Calculated properties

Crystal & Space group & measured & Theory & Atomic volume [Å³/atom] \\
\hline
1T-TiTe2 & P-3m1 & volume = 26.76 Å³/atom (diffraction) & vdW-DF-cx & 26 \\
orthorhombic ZnCu2SiTeS3 & Pmn21 & - & DFT-r2SCAN & 20 \\
Ca2ScTaO6 & P21/c & - & r²SCANh & 12 \\
Ce2CoSi2 & C2/m & - & DFT-r2SCAN & 20 \\
tetragonal PrLiAs & P4/nmm & - & DFT-r2SCAN & 22 \\
monoclinic Ga2CaAs2 & P2/m & - & DFT-r2SCAN & 23 \\
orthorhombic barium monogermanide & Cmcm & volume = 32.45 Å³/atom (diffraction) & DFT-r2SCAN & 33 \\
Fe6CoAl & R-3m & - & DFT-r2SCAN & 12 \\